HfZrSn₂S₈ [P2/m] (sheared by +2.25% between the [100] and [010] axes) was studied in HSE06+D3, where its calculated electronic band gap equals 1.07 eV.
LuAlSi₂ [P3̄m1] was studied in r2SCAN, where its calculated electronic band gap equals 0.00 eV.
Within HISS, Cu4Al3 [R3] is found to have a calculated electronic band gap of 0.00 eV. Experiment gives Cu4Al3 (monoclinic) a band gap of 0 eV (metallic, no gap).
Within r²SCAN+SOC, La4Pd3Rh [P-1] (+2% biaxial strain in the (001) plane) is found to have a calculated electronic band gap of 0.00 eV.
Ta₅Nb₃N₈ [Amm2] was studied in LDA, where its calculated electronic band gap equals 0.00 eV.
orthorhombic SrCuO₂ was studied in LDA, where its calculated electronic band gap equals 0.00 eV. Experimentally, it has an optical gap of 1.42 eV (roughly, for light polarised along the Cu–O chains, at 300 K, by optical absorption and photoreflectance, on a single crystal).
Within GLLB-SC, KAlSe₂O₈ [P3̄m1] (at p = 8 GPa) is found to have a calculated electronic band gap of 6.10 eV.
Ti2TaNbCo12 [P4/mmm] was studied in r2SCAN, where its calculated electronic band gap equals 0.00 eV.
Within PBEsol, Y₆N₅F [C2/m] is found to have a calculated electronic band gap of 0.00 eV.
TiTa₂Mo [Immm] was studied in LAK, where its calculated electronic band gap equals 0.00 eV.
Within HSE06, CrMoPt₆ [P6̄m2] is found to have a calculated electronic band gap of 0.00 eV.
Within PBEsol, BaSn₂O₃ [C2/c] (at p = 2 GPa) is found to have a calculated electronic band gap of 1.04 eV.
Ga2PAs [Cm] (+3% biaxial strain in the (010) plane, other dimensions held) was studied in evGW0@r²SCAN, where its calculated electronic band gap equals 1.62 eV. When unstrained Ga2PAs (alloy, F-43m) is measured, the band gap is 2.0 eV (300 K).
Within PBEsol, Pt₄Cu₂Se₃S₃ [P3m1] is found to have a calculated electronic band gap of 0.00 eV.
Within PBEsol+DMFT, WZrTiSe₆ [Cm] is found to have a calculated electronic band gap of 0.00 eV.
Co2Pt4AuPd [P4mm] was studied in HSE06, where its calculated electronic band gap equals 0.00 eV.